Computed values

formula	space group	case	method	remark	result	experimental value
Zn<sub>3</sub>BeSi<sub>2</sub>O<sub>8</sub>	C2	-	r2SCAN	-	magnetic moment 0.00 μB per atom	-
β-Ir₂PrSi₂	-	(100) facet	r2SCAN	-	surface energy 1.71 J/m²	-
ordered Hf<sub>0.5</sub>Ti<sub>0.5</sub>O<sub>2</sub>	P2/c	-	r2SCAN	without LO-TO splitting	highest zone-center phonon 804 cm⁻¹	-
Cs3Bi2NbV2O12	C2/c	(31-2) surface	r2SCAN	-	surface energy 0.37 J/m²	-
Y<sub>5</sub>TaMo<sub>2</sub>O<sub>16</sub>	P2/c	temperature: 300	r2SCAN	-	lattice thermal conductivity along c at 300 K by the Boltzmann equation in r2SCAN 2.73 W/(m K)	-
KNbTe<sub>2</sub>	P-6m2	-	r²SCAN+rVV10	-	formation energy -0.80 eV per atom	-
ZnTiMoO<sub>6</sub>	P2<sub>1</sub>2<sub>1</sub>2	-	r²SCANh	-	formation energy -2.40 eV per atom	-
AuO	P21/c	-	r2SCAN	-	magnetic moment 0.00 μB per atom	-
TiCuGe	Pnma	-	r²SCAN+rVV10	-	volume 14.2 Å³ per atom	-
C40 VSi<sub>2</sub>	P6<sub>4</sub>22	-	PBEsol	-	shear modulus 156 GPa; Young's modulus 367 GPa	shear modulus = 147.9 GPa (single crystal, Hill average of measured single-crystal elastic constants), Young's modulus = 342.6 GPa (single crystal, Hill average of measured single-crystal elastic constants)
Mg5Si2N6	C222	-	HSE06	-	magnetic moment 0.00 μB per atom	-
Mg<sub>2</sub>BeTeSe<sub>2</sub>	P3m1	temperature: 300	Boltzmann equation in r²SCAN+rVV10	-	mean lattice thermal conductivity at 300 K by the Boltzmann equation in r2SCAN 18.99 W/(m K); lattice thermal conductivity in r2SCAN with dispersion forces at 300 K in the worst direction 14.6 W/(m K); ratio of the best direction's lattice thermal conductivity to the worst's at 300 K by the Boltzmann equation in r2SCAN 1.44; mean width of the phonons, as a share of their frequency, at 300 K by the Boltzmann equation in r2SCAN 0.64 %; share of the lattice thermal conductivity that is tunnelling between modes at 300 K by the Boltzmann equation in r2SCAN 0.35 %	-
La<sub>3</sub>Co<sub>2</sub>NbO<sub>9</sub>	P2<sub>1</sub>/c	-	r²SCAN+U	-	formation energy -3.02 eV per atom	-
SiSe2	I-42d	-	HSE06	-	calculated least direct gap 3.33 eV; density 1.95 g/cm³; energy above competing phases 16 meV/atom	SiSe2 (phase not stated): density = 3.665 g/cm³
CdZn5Se3S3	Pmc21	-	HSE06	-	calculated least direct gap 2.55 eV; density 4.78 g/cm³; energy above competing phases 24 meV/atom	-
TaNb<sub>6</sub>Al	Pm-3	-	r2SCAN	-	spread of the superconducting gap over the Fermi surface in r2SCAN 43 %; coherence length without defects in r2SCAN 72 nm; London penetration depth without defects in r2SCAN 83 nm; product of λ and the phonons' mean square energy in r2SCAN 208 meV²; logarithmic mean energy of the phonons that couple in r2SCAN 16.2 meV; depairing current density without defects 20 MA/cm²	-